Calculated properties

Ag2ZnCdInGa (Pm), 2 + 2 superlattice; DFT (r2SCAN); calculated energy gap 0.00 eV
2H-tungsten(IV) telluride (P6_3/mmc, hexagonal); hybrid DFT (HSE06); calculated energy gap 1.27 eV; vs measured: WTe2 (1T' monolayer, Pmn21): band gap = 0.06 eV (monolayer, film, ARPES)
Mo2V (P-3m1, trigonal); hybrid DFT (HSE06); calculated energy gap 0.00 eV
Ca2GeSiN4 (I-4, tetragonal); DD-r2SCANH; calculated energy gap 5.70 eV